r2SCAN predicts that the (201) surface of V$_7$Mn$_6$Fe$_2$ in P2/m, no. 10 has a γ$_{surf}$ of 2.4 J/m². r2SCAN+U gives SrMn$_4$(PO$_4$)$_6$ in C2, no. 5 a ρ of 3.30 g/cc and an energy relative to the most stable decomposition products of 87 meV atom⁻¹. r2SCAN gives the (01$\bar{1}$2) surface of CaYZn$_{17}$ in R3m, no. 160 a γ$_{surf}$ of 1.2 J/m². r2SCAN gives the (201) surface of YNi$_4$Sn in Cmmm, no. 65 (nonmagnetic calculation) a γ$_{surf}$ of 1.7 J/m². r2SCAN predicts that the (100) surface of SrLaSnSbO$_7$ in Imma, no. 74 (remark: may be polar) has a γ$_{surf}$ of 1.5 J/m². r2SCAN predicts that the (101) surface of V$_6$Mo$_5$Ru in Immm, no. 71 has a γ$_{surf}$ of 3.3 J/m². r2SCAN gives YPd4Cu6Au2 in Immm a net spin moment of 0.0 Bohr magnetons per atom. r2SCAN+D4 predicts that the (103) surface of Bi$_2$O$_2$Te in I4/mmm, no. 139 has a γ$_{surf}$ of 0.6 J/m². r2SCAN predicts that Nb2W5C4O2N2 in P63/mmc has an E$_{form}$ of -0.8 eV atom⁻¹. r2SCAN predicts that AcVO$_4$ in I4$_1$/a, no. 88 has a V/N of 14 Å³/atom. r2SCAN+rVV10 predicts that the (021) surface of Mg3Si4O10F2 in Cc (remark: may be polar) has a γ$_{surf}$ of 2.1 J/m². PBEsol predicts that the (010) surface of LiGeB$_6$ in Cmce, no. 64 has a work function φ of 4.6 eV. HSE06 gives Zn$_3$BeSe$_4$ in P$\bar{4}$3m, no. 215 a calculated band-gap energy of 3.0 eV. r2SCAN gives Tl32BiO3(PO4)(P2O7)7 in P3m1 a ρ of 7.61 g/cc, an energy relative to the most stable decomposition products of 53 meV atom⁻¹ and an E$_{coh}$ of 4.40 eV atom⁻¹. r2SCAN gives ScVRu$_2$ in Fm$\bar{3}$m, no. 225 a V/N of 15 Å³/atom. r2SCAN+rVV10 gives the neutral Se vacancy (VSe) in Y$_2$CdSe$_4$ in Pnma, no. 62 a change in net spin moment caused by a single vacancy of 0.00 Bohr magnetons. r2SCAN gives RaPdSi in P2$_1$3, no. 198 an E$_{form}$ of -0.7 eV atom⁻¹. r2SCAN+D4 gives GeSiSe3 in P21/c an E$_{form}$ of -0.4 eV atom⁻¹. r2SCAN predicts that CsMg2(BF4)5 in R3m has a ρ of 2.71 g/cc, an energy relative to the most stable decomposition products of 36 meV atom⁻¹ and an E$_{coh}$ of 5.13 eV atom⁻¹. the Bethe-Salpeter equation (on r2SCAN's bands) predicts that In$_3$GaO$_6$ in R$\bar{3}$, no. 148 has a BSE-calculated electron–hole binding energy of the lowest-lying spin-singlet exciton of 0.185 eV, an E(first non-dark singlet) − E(S$_1$) of 185 meV and an exciton singlet–triplet splitting of 7.7 meV. r2SCAN predicts that OsIr$_3$ in P6$_3$/mmc, no. 194 has a G-modulus of 155 GPa and an elastic modulus of 412 GPa. r2SCAN gives the (11$\bar{2}$) surface of η2-CuAl a work function φ of 4.4 eV. r2SCAN+rVV10 gives the (0001) surface of CuInZrSe$_2$S in P$\bar{3}$m1, no. 164 (different surface termination) a work function φ of 3.6 eV. r2SCAN+U gives ZnMoO$_4$ in I$\bar{4}$, no. 82 a calculated direct band gap of 4.87 eV. As measured, ZnMoO4 (P2/c) has a band gap of 3.17 eV (powder, diffuse reflectance). an optimally tuned hybrid (PBE-based, with a spin-orbit correction) predicts that LiTlCd$_2$Te$_4$ in I$\bar{4}$2m, no. 121 has a calculated difference between the minimum direct gap and the fundamental gap with the optimally tuned hybrid functional of 0.00 eV. r2SCAN+U+rVV10 predicts that Cu$_6$TaO$_8$Cl in Fm$\bar{3}$m, no. 225 has a G-modulus of 54 GPa and an elastic modulus of 147 GPa. r2SCAN gives PdAuRe2N4 in P-3m1 an E$_{surf}$ for the lowest-energy termination of the most easily formed face in the N-rich limit of 1.22 J/m² and a work function of the most stable termination of the lowest-energy surface in the N-rich limit of 7.42 eV. r2SCAN+rVV10, against HSE06's band edges gives a Be atom occupying an Al lattice site (BeAl) in AgAlSeS in Pna2$_1$, no. 33 a dopant acceptor ionization energy E$_A$ − E$_V$ of 0.48 eV and a distance of the deepest charge transition level from the closer band edge of 0.48 eV. r2SCAN+rVV10 predicts that KBa6CaBi3Te3 in R3 has an energy relative to the most stable decomposition products of 44 meV atom⁻¹. r2SCAN predicts that a dilute La dopant in B1 NbC has an E$_{sol}$(La_Nb) of 2.69 eV, a heat of solution of lanthanum on the niobium sublattice at the solubility limit of 3.80 eV, a change in supercell volume on replacing one niobium atom with lanthanum of 14.2 Å³ and a La–vacancy binding energy for La on the Nb site of 0.94 eV. r2SCAN+rVV10 gives Ba10CuB5N12 in C2/m an E$_{form}$ of -1.1 eV atom⁻¹. r2SCAN gives the (001) surface of Tb$_2$MoSi$_2$ in C2/m, no. 12 a γ$_{surf}$ of 1.3 J/m².